First-principles data

Calculations on Li2MoO3(TeO3) (space group P21/c) (on the r2SCAN structure) with G0W0 from r2SCAN yield a calculated smallest direct gap of 5.30 eV.
With r2SCAN+rVV10, we obtain for B3 BeTe a static relative permittivity of 8.1.
With vdW-DF2, we obtain for cubic antiperovskite MgNi3C a lattice parameter along the a axis of 3.902 Å. In the lab, MgNi3C (Pm-3m) shows a = 3.812 Å (cubic anti-perovskite).
With PBE+D3, we obtain for rock-salt NaI a bulk modulus of 19 GPa. In experiments on it, the bulk modulus is 15.1 GPa (NaCl structure, 298 K, adiabatic).
With AM05, we obtain for rock-salt AgBr a TO(Γ) frequency of 77.4 cm^-1. In experiments on AgBr (Fm-3m), the zone-centre TO phonon is 79.6 cm⁻¹ (table mostly at 300 K).
With BLYP, we obtain for gillespite (BaFeSi4O10) an E_f of -2.72 eV atom⁻¹.
Calculations on cotunnite-type CaH2 (space group Pnma) with r2SCAN meta-GGA yield a mean atomic volume of 11.8 Å3/atom. In the lab, it shows a volume of 11.98 Å³/atom (diffraction).
With SCAN, we obtain for tetragonal BiOBr (space group P4/nmm) a lattice parameter along the a axis of 3.920 Å and a c lattice constant of 8.456 Å. When BiOBr (P4/nmm) is measured, a = 3.916, c = 8.077 Å (PbFCl type).
Calculations on Zn2In2S5 (space group R3m) with PBE+D3 yield an E_f of -0.63 eV atom⁻¹.
With PBE0, we obtain for Ce15B8N25 (space group R-3c) a calculated smallest direct gap of 1.09 eV.
Calculations on η′-Cu6Sn5 with r2SCAN+D4 yield a mean atomic volume of 17.4 Å3/atom. In the lab, Cu6Sn5 (C2/c) shows a volume of 17.78 Å³/atom (diffraction).
With B3LYP, we obtain for cubic BaZrO3 (space group Pm-3m) a calculated smallest direct gap of 5.30 eV. Experiment gives it a smallest direct gap of 5.3 eV (cubic perovskite, Γ-Γ).
Calculations on TiOCl (space group Pmmn) with RPBE (remark: it relaxed far from the starting structure; in its own antiferromagnetic order) yield a net magnetization of 0.00 Bohr magnetons per atom.
Calculations on CaGa2O4 (space group Pna21) with r2SCAN meta-GGA yield a mean atomic volume of 13.0 Å3/atom. Experiment gives it a volume of 12.69 Å³/atom (diffraction).
With HSE06 hybrid DFT, we obtain for lacunar spinel GaNb4S8 a Nb spin moment of 0.10 μB.
Calculations on BaMnO3 (space group P63mc) with HSE06+D3 (remark: in its own antiferromagnetic order) yield a net magnetization of 0.00 Bohr magnetons per atom.
With LAK, we obtain for BiTeI (space group P3m1) (remark: without LO-TO splitting) a highest optical phonon frequency at Γ of 143 cm^-1. Measurements on BiTeI (P3m1) find a highest zone-centre phonon of 150 cm⁻¹ (trigonal layered ambient-pressure phase, single crystal, polarised Raman spectroscopy).
Calculations on BaIn2O4 (space group P21/c) (geometry optimized with r2SCAN) with mBJ yield a calculated smallest direct gap of 2.87 eV. Measurements on it find a band gap of 2.8 eV (monoclinic, powder, diffuse reflectance).
With optB86b-vdW, we obtain for LaAu (space group Pnma) an E_f of -0.83 eV atom⁻¹.
Calculations on CaB6 (space group Pm-3m) with vdW-DF3-opt2 yield a mean atomic volume of 10.0 Å3/atom. Experimentally, it has a volume of 10.17 Å³/atom (diffraction).
With GGA-PBE, we obtain for CuMnO2 (space group C2/m) an E_f of -1.21 eV atom⁻¹.
With r2SCANh, we obtain for Hg3AsS4Br (space group P63mc) (on the r2SCAN structure) a calculated energy band gap of 2.36 eV. As measured, it has an optical gap of 2.43 eV (taken as an indirect gap, at room temperature, from a Tauc plot of absorption, on a single crystal).
Calculations on HgF (space group I4/mmm) with LAK yield a lattice parameter along the a axis of 3.728 Å and a c lattice constant of 11.098 Å. Experimentally, it has a = 3.67, c = 10.9 Å (D3_1 type).
Calculations on rock-salt EuSe with DFT-LDA (remark: the same as its TO mode, since it is a metal in this method) yield a νLO(Γ) of 160 cm^-1. As measured, it has a zone-centre LO phonon of 176 cm⁻¹ (cubic, 4.2 K, Raman scattering).
With GGA-PBEsol, we obtain for brucite Mg(OH)2 (space group P-3m1) (remark: the highest polar mode's) a TO(Γ) frequency of 3675 cm^-1.
With AM05, we obtain for CeMoO4Cl (space group Pc) a calculated energy band gap of 0.00 eV.
With HSEsol, we obtain for periclase (MgO) a mean atomic volume of 9.1 Å3/atom. Experiment gives it a volume of 9.34 Å³/atom (diffraction).
With r2SCAN meta-GGA, we obtain for Sr(NO3)2 (space group Pa-3) a bulk modulus of 37 GPa. When it is measured, the bulk modulus is 33.7 GPa (at 293 K).
With vdW-DF-cx, we obtain for Th3P4-type Hf3N4 a mean atomic volume of 10.6 Å3/atom. In the lab, it shows a volume of 10.75 Å³/atom (diffraction).
With revPBE, we obtain for type-I clathrate Ba4Cu3Ge20 a lattice parameter along the a axis of 10.891 Å. In the lab, it shows a = 10.676 Å (diffraction).
Calculations on Pb5(PO4)3Cl (space group P63/m) with revPBE+D3 yield a static relative permittivity of 46.7. In the lab, it shows a static permittivity of 47.5.
Calculations on cubic BaTiO3 (space group Pm-3m) with DFT-LDA yield an E_f of -3.50 eV atom⁻¹. In experiments on BaTiO3 (P4mm), the formation enthalpy is -1659.8 kJ/mol (298 K).